Simulation summary

| compound | space group | system | method | remark | cell volume per atom [A^3/atom] | measured |
|---|---|---|---|---|---|---|
| BaCaSb | P4/nmm | - | HSE06 hybrid DFT | - | 37.3 | - |
| Ga4NAs3 | Cm, no. 8 | - | SevenNet-0 (machine-learned potential) | - | 20.7 | - |
| InGa6N7 | R3m, no. 160 | -1.5% axial strain in the [1-100] direction | DFT (PBEsol) | - | 11.8 | - |
| Hf10PdPt | C2/m, no. 12 | - | DFT (PBEsol) | - | 20.0 | - |
| La4AsS7 | P-4m2 | - | SG4 | - | 21.7 | - |
| La4Zn4Al3In | Pm, no. 6 | -0.75% axial strain in the [100] direction | CHGNet 0.3.0 (machine-learned potential) | - | 23.9 | - |
| PbSnO3 | P4/mbm, no. 127 | - | MACE-MPA-0 (machine-learned potential) | - | 14.0 | PbSnO3 (Fd-3m): volume = 15.39 Å³/atom (diffraction) |
| TeSeO4 | Ima2, no. 46 | - | r2SCAN meta-GGA | - | 15.6 | TeSeO4 (P1): volume = 15.14 Å³/atom (diffraction) |
| In4SnSb2Se | I-42m | - | r2SCAN meta-GGA | - | 34.2 | - |
| Ba2Bi2O5 | P21/c, no. 14 | at 4.5 gigapascals | DFT (PBEsol) | - | 16.9 | - |
| ZnGeAs2 | Pmm2, no. 25 | - | DFT (PBEsol) | - | 22.4 | ZnGeAs2 (I-42d): volume = 22.40 Å³/atom (diffraction) |
| SiH8 | I-4m2 | at 1 GPa | HSE06+D3 | doubtful: two programs disagree under rev-vdW-DF2 | 9.9 | - |
| RhPdAs | P-62m | -2% uniaxial strain along [0001] | PET-OMAD-S (machine-learned potential) | - | 14.5 | - |
| C6FI2N3O6 | C2, no. 5 | +2% axial strain in the [001] direction | rVV10 | - | 16.0 | - |
| Ti10B5CSi4 | Pm | -0.5% uniaxial strain along [100] | PET-MAD-S 1.6 (machine-learned potential) | - | 13.2 | - |
| BaLa2Nb2O9 | I4/mmm | -0.5% uniaxial strain along [100] | DFT (PBEsol) | - | 13.9 | - |
| α′-Ag3In | Pm-3m, no. 221 | +3.6% axial strain in the [111] direction | DFT (PBEsol) | - | 18.0 | unstrained Ag3In (Pm-3m): volume = 17.79 Å³/atom (diffraction) |
| Si4AsN3O2 | P1, no. 1 | ordered P1 structure with 46% unlike-atom pairs | MACE-MPA-0 (machine-learned potential) | - | 14.1 | - |
| Fe3CoNi8 | Cmmm, no. 65 | (001) plane strained biaxially by +0.5% | MEAM (force field) | - | 11.3 | - |
| SnSeHBr | R3m | - | rev-vdW-DF2 | - | 19.9 | - |
| MgCdC2N4 | R-3m, no. 166 | - | PET-OMat-S (machine-learned potential) | - | 12.5 | - |
| AgCuIn2Se2Te2 | C2 | - | DFT-LDA | - | 28.1 | - |
| L12 Au3Cu | - | (110) plane strained biaxially by -2% | r2SCAN meta-GGA | - | 16.0 | unstrained Au3Cu (Pm-3m): volume = 15.58 Å³/atom (diffraction) |
| Ba4PBiSe | I4mm, no. 107 | - | r2SCAN meta-GGA | - | 44.0 | - |
| 1T-SnSe2 | P-3m1, no. 164 | (10-10) plane strained biaxially by -0.75% | HSE06+D3 | - | 26.6 | unstrained SnSe2 (P-3m1): volume = 25.64 Å³/atom (diffraction) |
| Sc3InGaN5 | Imm2, no. 44 | (001) plane strained biaxially by -3% | r2SCAN meta-GGA | - | 10.9 | - |
| Hf5C3P2 | R-3m | - | r2SCAN meta-GGA | - | 14.6 | - |
| Sn3Ge7Si2 | Cm, no. 8 | - | r2SCAN meta-GGA | - | 25.1 | - |
| TaCo | Pm-3m, no. 221 | (001) plane strained biaxially by -2% | HSE06 hybrid DFT | not the ground state; doubtful | 14.4 | - |
| WV2Ge2Si4 | C2/m, no. 12 | - | DFT (PBEsol) | - | 13.4 | - |
| K6ZnCdH10 | I-42m, no. 121 | (001) plane strained biaxially by -1% | DFT (PBEsol) | - | 17.3 | - |
| CsInI3 | R-3, no. 148 | (0001) plane strained biaxially by +0.75% | r2SCAN meta-GGA | - | 46.0 | - |